Calculated properties

Q: What does optB86b-vdW give for Sn₂TiVC₄ (P3m1)?
A: The density of states within about 0.2 eV of the Fermi level is 0.375 states/eV per atom.

Q: What does PBEsol give for CrMo₂W (F-43m) (-1.5% biaxial strain parallel to (001))?
A: The lowest optical phonon at the zone centre (negative if imaginary) is 183.2 cm⁻¹.

Task: estimate the PBEsol result for IrTiGe (P-6m2) (+1.5% uniaxial strain parallel to [0001]).
Answer: computed band gap 0.0 eV
Measurements on unstrained IrTiGe (Pnma) find a band gap of 0 eV (a metal, no gap).

Task: estimate the PBEsol+DMFT result for NiCo₄ (Immm) (+1.2% biaxial strain parallel to (100)).
Answer: largest lasting moment of a d shell in the paramagnet 0.961 μB, largest instantaneous moment of a d shell 1.670 μB and mass enhancement of the quasiparticles 2.500